Simulation summary

hexagonal CaC$_{12}$ (space group P6/mmm, hexagonal), freestanding sheet, 1-layer slab
functional: r2SCAN+D3(BJ)
formation enthalpy: -0.07 eV per atom

cubic WO$_3$ (space group Pm-3m, cubic), tellurium substitutional on tungsten (TeW), sublattice concentration 1/8
functional: r2SCAN meta-GGA
calculated maximum gap around the Fermi energy: 0.939 eV
calculated ε(lowest unoccupied) − ε(highest occupied): 0.939 eV
observed: undoped WO3 (monoclinic, P21/c): band gap = 2.79 eV (powder, sheet-like crystals with predominant {002} facets)

tetragonal MgHg$_4$Se$_5$ (space group I-4m2, tetragonal), (100) face, film 6.5 angstroms in thickness
functional: r2SCAN meta-GGA
surface energy σ: 0.28 J m-2

tetragonal AuCuIn (space group I4/mmm, tetragonal)
functional: rMS-RPBEl
calculated band gap: 0.00 eV

cubic CaYAuAg (space group F-43m, cubic)
functional: r2SCAN meta-GGA
a-axis lattice constant: 7.207 Å

hexagonal BaPt$_2$In (space group P6$_3$/mmc, hexagonal), (10-10) face, film 4.0 angstroms in thickness
functional: r2SCAN meta-GGA
remark: doubtful
density of states N(E) averaged over approximately E$_F$ ± 0.2 eV: 0.757 states/eV per atom

L12 Pt$_3$Ag (space group Pm-3m, cubic), magnesium substitutional on platinum (MgPt), sublattice concentration 1/24
functional: DFT (PBEsol)
remark: doubtful
substitutional energy: -1.60 eV

tetragonal Sc$_4$ZrCu$_5$ (space group P4/mmm, tetragonal), (110) face, film 9.0 angstroms in thickness
functional: MACE-MPA-0 (machine-learned potential)
surface energy σ: 1.20 J m-2

trigonal GaAl$_3$N$_2$As$_2$ (space group P3m1, trigonal), phosphorus substitutional on arsenic (PAs) (next to 4 Al), sublattice concentration 1/8
functional: DFT-LDA
density of states N(E) averaged over approximately E$_F$ ± 0.4 eV: 0.111 states/eV per atom

Zr4AuAg (space group P4/mmm), (110) surface, 4.6 Å film
functional: HSE06 hybrid DFT
calculated band gap: 0.00 eV

rhombohedral Ca$_3$Ta$_3$WN$_8$ (space group R-3m, rhombohedral)
functional: r2SCAN meta-GGA
a-axis lattice constant: 6.204 Å
lattice constant c: 16.84 Å

tetragonal W$_2$IrRh (space group P4/mmm, tetragonal)
functional: PET-OMat-S (machine-learned potential)
Hill shear modulus: 163.5 GPa
polycrystalline Young's modulus (Hill): 416.5 GPa
elastic constant C$_{11}$: 616.2 GPa
elastic constant C$_{12}$: 95.51 GPa
elastic constant C$_{13}$: 207.2 GPa
elastic constant C$_{33}$: 509.1 GPa

chalcopyrite CdGeAs$_2$ (space group I-42d, tetragonal)
functional: BLYP
remark: doubtful: the k-points may have missed a band edge, or a crossing of bands
calculated maximum gap around the Fermi energy: 0.237 eV
calculated ε(lowest unoccupied) − ε(highest occupied): 0.237 eV
observed: band gap = 0.53 eV (0 K)

Fe2AlSi (space group P4/mmm), Cu substituting for Fe, 1 in 16
functional: PET-OMat-S (machine-learned potential)
substitutional energy: 0.66 eV

orthorhombic TiGeTe$_4$ (space group Cmc2$_1$, orthorhombic), antimony substitutional on tellurium (SbTe) (site 4 of 4), sublattice concentration 1/24
functional: r2SCAN+D3(BJ)
substitutional energy: 0.69 eV

trigonal Hf$_2$ZrS$_3$Se$_3$ (space group P31m, trigonal), freestanding sheet, 2 ML
functional: MACE-MPA-0+D3(BJ) (machine-learned potential)
energy of cleavage: 0.44 J m-2

cubic Fe (space group Fm-3m, cubic), (111) face, film 9.8 angstroms in thickness
functional: DFT (PBEsol)
remark: doubtful
electron work function: 5.34 eV
observed: Fe (Im-3m): work function = 4.81 eV ((111) face)

monoclinic La$_4$CuO$_7$ (space group C2/m, monoclinic)
functional: vdW-DF3-opt1
density of states N(E) averaged over approximately E$_F$ ± 0.4 eV: 0.061 states/eV per atom

cubic UCu$_5$ (space group F-43m, cubic)
functional: SOGGA
density of states N(E) averaged over approximately E$_F$ ± 0.4 eV: 2.478 states/eV per atom

tetragonal K$_2$MoOF$_5$ (space group I4mm, tetragonal)
functional: RS-DDH
calculated band gap: 6.22 eV

UFe2Si2 (space group I4/mmm)
functional: DFT-LDA
total magnetic moment per atom: 0.02 Bohr magnetons per atom

monoclinic MgIn$_2$ (space group Cm, monoclinic), (010) face, film 8.4 angstroms in thickness
functional: DFT (PBEsol)
electron work function: 3.61 eV

Mn3Ga2Al (space group Cmmm), (010) surface, 11.4 Å film
functional: DFT (PBEsol)
calculated band gap: 0.00 eV

hexagonal HfNbN$_2$ (space group P-6m2, hexagonal), carbon substitutional on nitrogen (CN) (next to 3 Hf and 3 Nb), sublattice concentration 1/24
functional: r2SCAN meta-GGA
substitutional energy: 1.33 eV

cubic Cs$_2$MnBr$_6$ (space group Fm-3m, cubic), (110) face, film 11.2 angstroms in thickness
functional: DFT (PBEsol)
E$_{vac}$ − E$_{VBM}$: 6.16 eV

triclinic BiO$_2$ (space group P-1, triclinic), ruthenium substitutional on bismuth (RuBi) (6-fold site), sublattice concentration 1/12
functional: DFT (PBEsol)
substitutional energy: 0.05 eV

dittmarite-type KH$_2$CoPO$_5$, silicon substitutional on phosphorus (SiP), sublattice concentration 1/4
functional: HSE06 hybrid DFT
remark: doubtful: the cell isn't fully relaxed
calculated maximum gap around the Fermi energy: 1.837 eV
calculated ε(lowest unoccupied) − ε(highest occupied): 1.837 eV
M$_{tot}$ per cell: 13 Bohr magnetons
maximum local spin moment: 3.151 Bohr magnetons

orthorhombic TaNiGe (space group Pnma, orthorhombic), (001) face, film 7.1 angstroms in thickness
functional: DFT (PBEsol)
electron work function: 4.36 eV

Hf5C4N (space group C2/m)
functional: DFT (PBEsol)
lowest Γ-point phonon frequency excluding acoustic modes (imaginary reported as negative): 128.3 cm-1

orthorhombic PtCu (space group Pmc2$_1$, orthorhombic), gold substitutional on platinum (AuPt) (next to 9 Cu and 3 Pt), sublattice concentration 1/12
functional: v2-sregTM
density of states N(E) averaged over approximately E$_F$ ± 0.4 eV: 0.653 states/eV per atom

monoclinic Cd$_2$Zn$_2$Hg$_2$S$_3$Se$_3$ (space group Cm, monoclinic)
functional: r2SCAN meta-GGA
CBM effective mass: 0.09 m₀

monoclinic HfTaSb$_2$ (space group P2$_1$, monoclinic)
functional: DFT-LDA
density of states N(E) averaged over approximately E$_F$ ± 0.4 eV: 0.491 states/eV per atom